## WGaGdO₆ [P1̄]
r2SCAN results
mass density: 7.68 g/cc
cohesive energy (E_coh): 6.23 eV per atom

## Fe₄KS₅ [C2/m]
r2SCAN results
mean atomic volume: 24.1 Å3/atom

## Y₂CaSe₄ [P2/m]
DD-r2SCANH with spin-orbit coupling results
smallest vertical gap relative to the band gap Eg, both from DD-r2SCANH: 0.00 eV

## Mn2Al2O7 [C2/m]
r2SCAN+U results
mass density: 4.15 g/cc

## AlCoSi [Pnma]
r2SCAN results
mass density: 5.06 g/cc
ΔE vs. competing phases: 117 meV atom⁻¹
cohesive energy (E_coh): 4.64 eV per atom
Fermi-level density of states: 0.28 per eV per atom

## Li4I3Br [I-42m]
HSE06 results
calculated band-gap energy: 5.36 eV

## PtZrSe2S2 [R-3m]
r2SCAN with spin-orbit coupling results
VBM spin splitting (r2SCAN): 0.000 meV
Rashba parameter at the VBM (r2SCAN): 0.00 eV Å
CBM spin splitting (r2SCAN): 0.000 meV
Rashba parameter at the conduction band minimum (r2SCAN): 0.00 eV Å
valley splitting energy at the top of the valence band with the r2SCAN meta-GGA: 0.000 meV

## Tl4Ca3O9 [C2/m]
HSE06 results
calculated band-gap energy: 1.63 eV

## lead metagermanate [R3̄]
PBE results
mean atomic volume: 18.0 Å3/atom
lab value: PbGeO3 (P2/c): volume = 15.95 Å³/atom (diffraction)

## Mg₃CaS₄ [Pmn2₁]
r2SCANh results
mean atomic volume: 24.4 Å3/atom

## NaTlO2 [R-3m]
the RPA on formation and cohesion (on PBE's orbitals) results
formation energy E_f at the RPA level: -1.23 eV per atom
cohesive energy E_coh from ACFDT-RPA: 3.22 eV per atom

## Mn₂CaSrO₆ [Pmn2₁]
r2SCAN results
largest site-resolved magnetic moment: 2.40 μ_B
saturation magnetisation μ_0M_s: 0.00 T
energy change from FM to the most stable non-FM ordering: -60 meV per magnetic atom

## elpasolite CLLB
r2SCAN results
ΔEf: -2.11 eV per atom

## TlCl [Pnma]
r2SCAN+rVV10 results
mean atomic volume: 29.5 Å3/atom
lab value: TlCl (Pm-3m): volume = 29.68 Å³/atom (diffraction)

## Eu₂BN₂I [C2/m]
r2SCAN results
calculated smallest direct band-gap energy Eg,dir: 0.23 eV

## Li₂GeC₃Br₄ [P3m1]
r2SCAN+rVV10 results
mean atomic volume: 21.7 Å3/atom

## BeCoSi [I4mm]
r2SCAN results
largest site-resolved magnetic moment: 0.65 μ_B
saturation magnetisation μ_0M_s: 0.00 T
magnitude of the spin polarization at the Fermi level: 0.0 %
energy change from FM to the most stable non-FM ordering: -10 meV per magnetic atom

## Ag2NiO4 [Imma]
r2SCAN results
mean atomic volume: 11.8 Å3/atom

## Zn₃LiRbO₄ [Cm]
r2SCANh results
calculated band-gap energy: 3.17 eV

## LuCu6O8Cl [Fm-3m]
r2SCAN results
ΔEf: -1.29 eV per atom

## Ca3CoFe4O12 [I41/acd]
r2SCAN+U results
mean atomic volume: 11.7 Å3/atom

## SnMgP₂ [I4̄2d]
r2SCANh results
mean atomic volume: 24.9 Å3/atom

## WKF₆ [Imm2]
r2SCAN+U results
remark: the magnetic order is undecided
largest site-resolved magnetic moment: 0.42 μ_B
saturation magnetisation μ_0M_s: 0.08 T
energy change from FM to the most stable non-FM ordering: 0.0 meV per magnetic atom

## Cd3(AsO4)2 [P-1]
r2SCAN results
ΔEf: -1.42 eV per atom
lab value: Cd3(AsO4)2 (phase not stated): formation enthalpy = -1934.3 kJ/mol (298.15 K)